We ran r2SCAN meta-GGA on LaAg (space group P21/m) (no spin) and found that its calculated band gap is 0.00 eV. When LaAg (Pm-3m) is measured, the band gap is 0 eV (a metal, no gap). We ran HSE06 hybrid DFT on MgMo2O4 (space group Fd-3m) and found that its calculated band gap is 2.62 eV. When Li3Sc5W12Si16 (space group P1) is calculated with DFT (PBEsol), the calculated band gap is 0.00 eV. We ran HSE06 hybrid DFT on Bi2Mn2O3S2 (space group I-4m2) and found that its calculated band gap is 1.70 eV. When BaMnCrO6 (space group P21/m) is calculated with r2SCAN+U, the calculated band gap is 1.15 eV. We ran HSE06 hybrid DFT on SrCaScO3Cl (space group P4/nmm) and found that its calculated band gap is 5.62 eV. When ZrRu2O7 (space group P21/c) is calculated with r2SCAN+rVV10, the calculated band gap is 0.30 eV. When Fe2ScSbS5 (space group C2/m) is calculated with HSE06+D3, the calculated band gap is 1.84 eV.